## intermetallic CrCo4 (space group I4/m)
DFT (r2SCAN) results
V/N: 11.2 Å³ per atom

## chrome carbide (space group Cmcm), without spin polarization
DFT (r2SCAN) results
V/N: 8.8 Å³ per atom
measured: Cr3C2 (Pnma): volume 9.02 Å³/atom (diffraction)

## PtIr7N16 (space group P1)
DFT (r2SCAN) results
V/N: 9.2 Å³ per atom

## Cd(C5H3O2N2)(N3) (space group P2_1/c)
DFT (r2SCAN) results
V/N: 12.2 Å³ per atom
measured: volume 11.88 Å³/atom (293 K, diffraction)